Calculations on triclinic AuCdO2 (space group P-1) with r2SCAN yield a phononic thermal conductivity κph parallel to the crystallographic a axis at room temperature from the BTE at the r2SCAN level of 7.79 W m⁻¹ K⁻¹, a BTE-calculated b-direction phonon thermal conductivity κph at room temperature in r2SCAN of 9.31 W m⁻¹ K⁻¹, a r2SCAN BTE lattice thermal conductivity along c at room temperature of 7.33 W m⁻¹ K⁻¹, a phonon mean free path at 50% cumulative lattice thermal conductivity at room temperature (BTE, r2SCAN) of 44.8 nm, a κL (avg., isotopically pure, 300 K, r2SCAN-BTE) of 8.28 W m⁻¹ K⁻¹ and a 4-phonon to total scattering rate ratio for heat-carrying modes (phonon BTE, r2SCAN, 300 K) of 9.8 %.

Calculations on cubic Hg3MgS4 (space group P-43m) with r2SCAN yield a phononic thermal conductivity κph parallel to the crystallographic a axis at room temperature from the BTE at the r2SCAN level of 0.63 W m⁻¹ K⁻¹, a BTE-calculated b-direction phonon thermal conductivity κph at room temperature in r2SCAN of 0.63 W m⁻¹ K⁻¹, a r2SCAN BTE lattice thermal conductivity along c at room temperature of 0.63 W m⁻¹ K⁻¹, a phonon mean free path at 50% cumulative lattice thermal conductivity at room temperature (BTE, r2SCAN) of 14.7 nm, a κL (avg., isotopically pure, 300 K, r2SCAN-BTE) of 0.64 W m⁻¹ K⁻¹ and a 4-phonon to total scattering rate ratio for heat-carrying modes (phonon BTE, r2SCAN, 300 K) of 47.7 %.

Experiment gives LaPO4 (P21/c) a thermal conductivity of 3.61 W/(m K) (polycrystal, 298 K, from thermal diffusivity). With r2SCAN, we obtain for monoclinic lanthanum(III) phosphate a phononic thermal conductivity κph parallel to the crystallographic a axis at room temperature from the BTE at the r2SCAN level of 4.23 W m⁻¹ K⁻¹, a BTE-calculated b-direction phonon thermal conductivity κph at room temperature in r2SCAN of 3.16 W m⁻¹ K⁻¹, a r2SCAN BTE lattice thermal conductivity along c at room temperature of 3.71 W m⁻¹ K⁻¹, a phonon mean free path at 50% cumulative lattice thermal conductivity at room temperature (BTE, r2SCAN) of 19.9 nm, a κL (avg., isotopically pure, 300 K, r2SCAN-BTE) of 3.43 W m⁻¹ K⁻¹ and a 4-phonon to total scattering rate ratio for heat-carrying modes (phonon BTE, r2SCAN, 300 K) of 7.8 %.

Calculations on CaAs2P (space group P-1) with r2SCAN+rVV10 (remark: without scattering by electrons) yield a phononic thermal conductivity κph parallel to the crystallographic a axis at room temperature from the BTE at the r2SCAN level of 2.82 W m⁻¹ K⁻¹, a BTE-calculated b-direction phonon thermal conductivity κph at room temperature in r2SCAN of 3.38 W m⁻¹ K⁻¹, a r2SCAN BTE lattice thermal conductivity along c at room temperature of 4.66 W m⁻¹ K⁻¹, a κL (avg., isotopically pure, 300 K, r2SCAN-BTE) of 3.52 W m⁻¹ K⁻¹ and a lattice contribution to the thermal conductivity at room temperature, maximized over direction (Boltzmann equation, r2SCAN functional) of 4.72 W m⁻¹ K⁻¹.

With r2SCAN, we obtain for β-trigermanium tetranitride (space group P63/m) a phononic thermal conductivity κph parallel to the crystallographic a axis at room temperature from the BTE at the r2SCAN level of 38.96 W m⁻¹ K⁻¹, a BTE-calculated b-direction phonon thermal conductivity κph at room temperature in r2SCAN of 38.96 W m⁻¹ K⁻¹, a r2SCAN BTE lattice thermal conductivity along c at room temperature of 104.31 W m⁻¹ K⁻¹, a phonon mean free path at 50% cumulative lattice thermal conductivity at room temperature (BTE, r2SCAN) of 92.0 nm, a κL (avg., isotopically pure, 300 K, r2SCAN-BTE) of 70.32 W m⁻¹ K⁻¹ and a 4-phonon to total scattering rate ratio for heat-carrying modes (phonon BTE, r2SCAN, 300 K) of 6.0 %.

Calculations on rhombohedral Ba4O6Ti (space group R-3c) with r2SCAN yield a phononic thermal conductivity κph parallel to the crystallographic a axis at room temperature from the BTE at the r2SCAN level of 1.93 W m⁻¹ K⁻¹, a BTE-calculated b-direction phonon thermal conductivity κph at room temperature in r2SCAN of 1.93 W m⁻¹ K⁻¹, a r2SCAN BTE lattice thermal conductivity along c at room temperature of 2.39 W m⁻¹ K⁻¹, a phonon mean free path at 50% cumulative lattice thermal conductivity at room temperature (BTE, r2SCAN) of 16.9 nm, a κL (avg., isotopically pure, 300 K, r2SCAN-BTE) of 2.09 W m⁻¹ K⁻¹ and a 4-phonon to total scattering rate ratio for heat-carrying modes (phonon BTE, r2SCAN, 300 K) of 8.7 %.

Calculations on stannite-type CuGaSe4Zn2 with r2SCAN yield a phononic thermal conductivity κph parallel to the crystallographic a axis at room temperature from the BTE at the r2SCAN level of 9.21 W m⁻¹ K⁻¹, a BTE-calculated b-direction phonon thermal conductivity κph at room temperature in r2SCAN of 9.21 W m⁻¹ K⁻¹, a r2SCAN BTE lattice thermal conductivity along c at room temperature of 10.00 W m⁻¹ K⁻¹, a phonon mean free path at 50% cumulative lattice thermal conductivity at room temperature (BTE, r2SCAN) of 147.3 nm, a κL (avg., isotopically pure, 300 K, r2SCAN-BTE) of 9.64 W m⁻¹ K⁻¹ and a 4-phonon to total scattering rate ratio for heat-carrying modes (phonon BTE, r2SCAN, 300 K) of 13.4 %.

Calculations on rhombohedral InS6Sc3 (space group R3) with r2SCAN yield a phononic thermal conductivity κph parallel to the crystallographic a axis at room temperature from the BTE at the r2SCAN level of 2.75 W m⁻¹ K⁻¹, a BTE-calculated b-direction phonon thermal conductivity κph at room temperature in r2SCAN of 2.75 W m⁻¹ K⁻¹, a r2SCAN BTE lattice thermal conductivity along c at room temperature of 3.15 W m⁻¹ K⁻¹, a phonon mean free path at 50% cumulative lattice thermal conductivity at room temperature (BTE, r2SCAN) of 47.7 nm, a κL (avg., isotopically pure, 300 K, r2SCAN-BTE) of 2.89 W m⁻¹ K⁻¹ and a 4-phonon to total scattering rate ratio for heat-carrying modes (phonon BTE, r2SCAN, 300 K) of 5.7 %.

Calculations on monoclinic tritin tetraoxide (Sn3O4) (space group P21/c) with r2SCAN+rVV10 yield a phononic thermal conductivity κph parallel to the crystallographic a axis at room temperature from the BTE at the r2SCAN level of 2.82 W m⁻¹ K⁻¹, a BTE-calculated b-direction phonon thermal conductivity κph at room temperature in r2SCAN of 10.02 W m⁻¹ K⁻¹, a r2SCAN BTE lattice thermal conductivity along c at room temperature of 13.15 W m⁻¹ K⁻¹, a phonon mean free path at 50% cumulative lattice thermal conductivity at room temperature (BTE, r2SCAN) of 84.3 nm, a κL (avg., isotopically pure, 300 K, r2SCAN-BTE) of 8.83 W m⁻¹ K⁻¹ and a 4-phonon to total scattering rate ratio for heat-carrying modes (phonon BTE, r2SCAN, 300 K) of 4.8 %.

As measured, GdScO3 (Pnma) has a thermal conductivity of 3.5 W/(m K) (350 K, 3-omega). With r2SCAN, we obtain for orthorhombic gadolinium scandium oxide (GdScO3) (space group Pnma) (remark: without scattering by spins) a phononic thermal conductivity κph parallel to the crystallographic a axis at room temperature from the BTE at the r2SCAN level of 4.13 W m⁻¹ K⁻¹, a BTE-calculated b-direction phonon thermal conductivity κph at room temperature in r2SCAN of 3.78 W m⁻¹ K⁻¹, a r2SCAN BTE lattice thermal conductivity along c at room temperature of 4.42 W m⁻¹ K⁻¹, a κL (avg., isotopically pure, 300 K, r2SCAN-BTE) of 4.14 W m⁻¹ K⁻¹ and a lattice contribution to the thermal conductivity at room temperature, maximized over direction (Boltzmann equation, r2SCAN functional) of 4.42 W m⁻¹ K⁻¹.

With r2SCAN, we obtain for TeO3 (space group R-3c) a phononic thermal conductivity κph parallel to the crystallographic a axis at room temperature from the BTE at the r2SCAN level of 50.58 W m⁻¹ K⁻¹, a BTE-calculated b-direction phonon thermal conductivity κph at room temperature in r2SCAN of 50.58 W m⁻¹ K⁻¹, a r2SCAN BTE lattice thermal conductivity along c at room temperature of 78.66 W m⁻¹ K⁻¹, a phonon mean free path at 50% cumulative lattice thermal conductivity at room temperature (BTE, r2SCAN) of 99.8 nm, a κL (avg., isotopically pure, 300 K, r2SCAN-BTE) of 62.23 W m⁻¹ K⁻¹ and a 4-phonon to total scattering rate ratio for heat-carrying modes (phonon BTE, r2SCAN, 300 K) of 2.0 %.

With r2SCAN, we obtain for GdNbO4 (space group C2/c) (remark: without scattering by spins) a phononic thermal conductivity κph parallel to the crystallographic a axis at room temperature from the BTE at the r2SCAN level of 4.93 W m⁻¹ K⁻¹, a BTE-calculated b-direction phonon thermal conductivity κph at room temperature in r2SCAN of 3.88 W m⁻¹ K⁻¹, a r2SCAN BTE lattice thermal conductivity along c at room temperature of 4.99 W m⁻¹ K⁻¹, a κL (avg., isotopically pure, 300 K, r2SCAN-BTE) of 4.68 W m⁻¹ K⁻¹ and a lattice contribution to the thermal conductivity at room temperature, maximized over direction (Boltzmann equation, r2SCAN functional) of 5.23 W m⁻¹ K⁻¹.

With r2SCAN+rVV10, we obtain for HgIn4As4Se (space group R3m) (remark: without scattering by electrons) a phononic thermal conductivity κph parallel to the crystallographic a axis at room temperature from the BTE at the r2SCAN level of 3.58 W m⁻¹ K⁻¹, a BTE-calculated b-direction phonon thermal conductivity κph at room temperature in r2SCAN of 3.58 W m⁻¹ K⁻¹, a r2SCAN BTE lattice thermal conductivity along c at room temperature of 1.06 W m⁻¹ K⁻¹, a κL (avg., isotopically pure, 300 K, r2SCAN-BTE) of 2.75 W m⁻¹ K⁻¹ and a lattice contribution to the thermal conductivity at room temperature, maximized over direction (Boltzmann equation, r2SCAN functional) of 3.58 W m⁻¹ K⁻¹.

With r2SCAN, we obtain for orthorhombic B4CrTm (space group Pbam) (remark: without scattering by electrons or spins; metallic, and in good metals electrons carry most of the heat; the lattice part leaves out scattering by electrons, so may be too high) a phononic thermal conductivity κph parallel to the crystallographic a axis at room temperature from the BTE at the r2SCAN level of 45.30 W m⁻¹ K⁻¹, a BTE-calculated b-direction phonon thermal conductivity κph at room temperature in r2SCAN of 42.40 W m⁻¹ K⁻¹, a r2SCAN BTE lattice thermal conductivity along c at room temperature of 54.86 W m⁻¹ K⁻¹, a κL (avg., isotopically pure, 300 K, r2SCAN-BTE) of 49.21 W m⁻¹ K⁻¹ and a lattice contribution to the thermal conductivity at room temperature, maximized over direction (Boltzmann equation, r2SCAN functional) of 54.86 W m⁻¹ K⁻¹.

With r2SCAN+rVV10, we obtain for triclinic Ag2CdGa2S8Zn3 (space group P1) a phononic thermal conductivity κph parallel to the crystallographic a axis at room temperature from the BTE at the r2SCAN level of 3.11 W m⁻¹ K⁻¹, a BTE-calculated b-direction phonon thermal conductivity κph at room temperature in r2SCAN of 2.76 W m⁻¹ K⁻¹, a r2SCAN BTE lattice thermal conductivity along c at room temperature of 2.90 W m⁻¹ K⁻¹, a phonon mean free path at 50% cumulative lattice thermal conductivity at room temperature (BTE, r2SCAN) of 125.2 nm, a κL (avg., isotopically pure, 300 K, r2SCAN-BTE) of 2.95 W m⁻¹ K⁻¹ and a 4-phonon to total scattering rate ratio for heat-carrying modes (phonon BTE, r2SCAN, 300 K) of 22.2 %.

Experiment gives Bi2SeTe2 (R-3m) a thermal conductivity of 1.35 W/(m K) (in the basal plane, 300 K, less the electrons' part, lattice part) and a thermal conductivity of 1.56 W/(m K). With r2SCAN+rVV10, we obtain for rhombohedral Bi2SeTe2 (space group R-3m) a phononic thermal conductivity κph parallel to the crystallographic a axis at room temperature from the BTE at the r2SCAN level of 2.45 W m⁻¹ K⁻¹, a BTE-calculated b-direction phonon thermal conductivity κph at room temperature in r2SCAN of 2.45 W m⁻¹ K⁻¹, a r2SCAN BTE lattice thermal conductivity along c at room temperature of 0.74 W m⁻¹ K⁻¹, a phonon mean free path at 50% cumulative lattice thermal conductivity at room temperature (BTE, r2SCAN) of 35.6 nm, a κL (avg., isotopically pure, 300 K, r2SCAN-BTE) of 1.89 W m⁻¹ K⁻¹ and a 4-phonon to total scattering rate ratio for heat-carrying modes (phonon BTE, r2SCAN, 300 K) of 7.5 %.

With r2SCAN, we obtain for tetragonal MoO6Sc2 (space group P42/mnm) a phononic thermal conductivity κph parallel to the crystallographic a axis at room temperature from the BTE at the r2SCAN level of 7.03 W m⁻¹ K⁻¹, a BTE-calculated b-direction phonon thermal conductivity κph at room temperature in r2SCAN of 7.03 W m⁻¹ K⁻¹, a r2SCAN BTE lattice thermal conductivity along c at room temperature of 7.31 W m⁻¹ K⁻¹, a phonon mean free path at 50% cumulative lattice thermal conductivity at room temperature (BTE, r2SCAN) of 14.6 nm, a κL (avg., isotopically pure, 300 K, r2SCAN-BTE) of 7.19 W m⁻¹ K⁻¹ and a 4-phonon to total scattering rate ratio for heat-carrying modes (phonon BTE, r2SCAN, 300 K) of 12.1 %.

With r2SCAN+rVV10, we obtain for half-Heusler AsLiMg a phononic thermal conductivity κph parallel to the crystallographic a axis at room temperature from the BTE at the r2SCAN level of 11.13 W m⁻¹ K⁻¹, a BTE-calculated b-direction phonon thermal conductivity κph at room temperature in r2SCAN of 11.13 W m⁻¹ K⁻¹, a r2SCAN BTE lattice thermal conductivity along c at room temperature of 11.13 W m⁻¹ K⁻¹, a phonon mean free path at 50% cumulative lattice thermal conductivity at room temperature (BTE, r2SCAN) of 60.8 nm, a κL (avg., isotopically pure, 300 K, r2SCAN-BTE) of 11.33 W m⁻¹ K⁻¹ and a 4-phonon to total scattering rate ratio for heat-carrying modes (phonon BTE, r2SCAN, 300 K) of 5.1 %.

Calculations on monoclinic Mn5O8 (space group C2/m) with r2SCAN (remark: without scattering by spins) yield a phononic thermal conductivity κph parallel to the crystallographic a axis at room temperature from the BTE at the r2SCAN level of 9.59 W m⁻¹ K⁻¹, a BTE-calculated b-direction phonon thermal conductivity κph at room temperature in r2SCAN of 14.08 W m⁻¹ K⁻¹, a r2SCAN BTE lattice thermal conductivity along c at room temperature of 14.70 W m⁻¹ K⁻¹, a κL (avg., isotopically pure, 300 K, r2SCAN-BTE) of 12.42 W m⁻¹ K⁻¹ and a lattice contribution to the thermal conductivity at room temperature, maximized over direction (Boltzmann equation, r2SCAN functional) of 14.78 W m⁻¹ K⁻¹.

Calculations on rhombohedral AlGeTe (space group R-3m) with r2SCAN+D4 yield a phononic thermal conductivity κph parallel to the crystallographic a axis at room temperature from the BTE at the r2SCAN level of 29.09 W m⁻¹ K⁻¹, a BTE-calculated b-direction phonon thermal conductivity κph at room temperature in r2SCAN of 29.09 W m⁻¹ K⁻¹, a r2SCAN BTE lattice thermal conductivity along c at room temperature of 1.73 W m⁻¹ K⁻¹, a 4-phonon to total scattering rate ratio for heat-carrying modes (phonon BTE, r2SCAN, 300 K) of 9.5 %, a phonon mean free path at 50% cumulative lattice thermal conductivity at room temperature (BTE, r2SCAN) of 111.3 nm and a κL (avg., isotopically pure, 300 K, r2SCAN-BTE) of 22.61 W m⁻¹ K⁻¹.

With r2SCAN, we obtain for trigonal MgO2Zn (space group P3m1) a phononic thermal conductivity κph parallel to the crystallographic a axis at room temperature from the BTE at the r2SCAN level of 51.32 W m⁻¹ K⁻¹, a BTE-calculated b-direction phonon thermal conductivity κph at room temperature in r2SCAN of 51.32 W m⁻¹ K⁻¹, a r2SCAN BTE lattice thermal conductivity along c at room temperature of 36.08 W m⁻¹ K⁻¹, a phonon mean free path at 50% cumulative lattice thermal conductivity at room temperature (BTE, r2SCAN) of 85.3 nm, a κL (avg., isotopically pure, 300 K, r2SCAN-BTE) of 50.38 W m⁻¹ K⁻¹ and a 4-phonon to total scattering rate ratio for heat-carrying modes (phonon BTE, r2SCAN, 300 K) of 7.0 %.

With r2SCAN, we obtain for triclinic Mg2O12Zr5 (space group P-1) a phononic thermal conductivity κph parallel to the crystallographic a axis at room temperature from the BTE at the r2SCAN level of 2.50 W m⁻¹ K⁻¹, a BTE-calculated b-direction phonon thermal conductivity κph at room temperature in r2SCAN of 2.71 W m⁻¹ K⁻¹, a r2SCAN BTE lattice thermal conductivity along c at room temperature of 2.58 W m⁻¹ K⁻¹, a phonon mean free path at 50% cumulative lattice thermal conductivity at room temperature (BTE, r2SCAN) of 21.4 nm, a κL (avg., isotopically pure, 300 K, r2SCAN-BTE) of 2.63 W m⁻¹ K⁻¹ and a 4-phonon to total scattering rate ratio for heat-carrying modes (phonon BTE, r2SCAN, 300 K) of 11.0 %.

With r2SCAN, we obtain for tetragonal As4GePbZn2 (space group I-4) (remark: without scattering by electrons) a phononic thermal conductivity κph parallel to the crystallographic a axis at room temperature from the BTE at the r2SCAN level of 9.88 W m⁻¹ K⁻¹, a BTE-calculated b-direction phonon thermal conductivity κph at room temperature in r2SCAN of 9.88 W m⁻¹ K⁻¹, a r2SCAN BTE lattice thermal conductivity along c at room temperature of 8.92 W m⁻¹ K⁻¹, a κL (avg., isotopically pure, 300 K, r2SCAN-BTE) of 9.66 W m⁻¹ K⁻¹ and a lattice contribution to the thermal conductivity at room temperature, maximized over direction (Boltzmann equation, r2SCAN functional) of 9.88 W m⁻¹ K⁻¹.

Calculations on tetragonal AlGaSb2 (space group P-4m2) with r2SCAN yield a phononic thermal conductivity κph parallel to the crystallographic a axis at room temperature from the BTE at the r2SCAN level of 45.14 W m⁻¹ K⁻¹, a BTE-calculated b-direction phonon thermal conductivity κph at room temperature in r2SCAN of 45.14 W m⁻¹ K⁻¹, a r2SCAN BTE lattice thermal conductivity along c at room temperature of 40.40 W m⁻¹ K⁻¹, a phonon mean free path at 50% cumulative lattice thermal conductivity at room temperature (BTE, r2SCAN) of 1153.4 nm, a κL (avg., isotopically pure, 300 K, r2SCAN-BTE) of 44.49 W m⁻¹ K⁻¹ and a 4-phonon to total scattering rate ratio for heat-carrying modes (phonon BTE, r2SCAN, 300 K) of 18.7 %.